Computed values

At the HSE06 hybrid DFT level, In6Ga2As5Sb3 (Cm, monoclinic) shows a calculated largest gap near EF of 0.215 eV and a calculated E_gap (HOMO-LUMO) of 0.215 eV.

According to GGA-PBEsol, a (100)-oriented Pd3Se2 surface (Cmcm, orthorhombic) (5.4 Å thick layer) (remark: doubtful) has an average DOS within approximately ±0.2 eV of the Fermi level of 0.463 states/eV per atom.

According to r2SCAN meta-GGA, SiC (C2, monoclinic) has an average DOS within approximately ±0.4 eV of the Fermi level of 0.194 states/eV per atom.

At the GGA-PBEsol level, a (001)-oriented CsAlSe2 surface (C2/c, monoclinic) (16.6 Å thick layer) shows a calculated direct gap Eg,dir of 2.497 eV.

According to MACE-MPA-0 (machine-learned potential), CsKNa2TeSe (Pm, monoclinic) has a B0 of 17 GPa.

According to HSE06 hybrid DFT, a neutral missing Cd atom (VCd) in Cs2CdS2 (Ibam, orthorhombic) (50-atom simulation cell) has a calculated largest gap near EF of 2.878 eV, a calculated E_gap (HOMO-LUMO) of 0.398 eV, a net spin magnetisation per cell of 2 μB and a maximum local spin moment of 0.359 μB.

At the r2SCAN+D3(BJ) level, a nanosheet of WMo2ReSe8 (Pm, monoclinic) (2 layers thick) shows an average DOS within approximately ±0.2 eV of the Fermi level of 0.427 states/eV per atom.

According to GGA-PBEsol, a (100)-oriented Hf8Si surface (I4/mmm, tetragonal) (13.9 Å thick layer) has an average DOS within approximately ±0.2 eV of the Fermi level of 1.013 states/eV per atom.

At the HSE06 hybrid DFT level, a (100)-oriented AuAsTe surface (C2/m, monoclinic) (11.9 Å thick layer) (remark: doubtful: it includes the strain energy of another functional's geometry) shows an E_surf of 0.13 J m-2.

At the GGA-PBEsol level, substitutional Hg on the Ga site (HgGa) (site 1 of 3) in InGa3Al2N6 (P3m1, trigonal) (1 of 12 replaced) shows a substitution energy of 4.71 eV.

At the r2SCAN meta-GGA level, a neutral In-on-Te antisite (next to 2 Bi and 4 In) in In3BiTe4 (I4/mmm) (32-atom cell) shows an average DOS within approximately ±0.4 eV of the Fermi level of 0.398 states/eV per atom.

According to HSE03, C54 RuAl2 has a calculated VBM–CBM gap of 0.44 eV. As measured, RuAl2 (Fddd) has a band gap of 0.3 eV (polycrystal, 95% dense, Arrhenius fit of resistivity above 500 K).

At the HSE06 hybrid DFT level, In substituting for Ga in Ti6Ga2P (P-62m) (1 in 6) shows an average DOS within approximately ±0.4 eV of the Fermi level of 0.610 states/eV per atom.

According to HSE06 hybrid DFT, InGa4PAs4 (R3m) has an average volume per atom of 23.5 A^3/atom.

According to r2SCAN meta-GGA, Ag substituting for W in WO3 (Pm-3m) (1 in 8) has a unit-cell parameter a of 3.821 Å, an avg. dopant–NN distance (6 neighbors) of 1.981 Å and a relative change in volume per atom of 1.030 %.

According to HSE06 hybrid DFT, substitutional Ga on the Si site (GaSi) (6-fold site) in Ti2MoC2Si (P3m1, trigonal) (1 of 8 replaced) (remark: doubtful: the cells may differ in a second way, such as a distortion that only some of them made, so their differences needn't come from the stated change) has a substitution energy of -0.12 eV.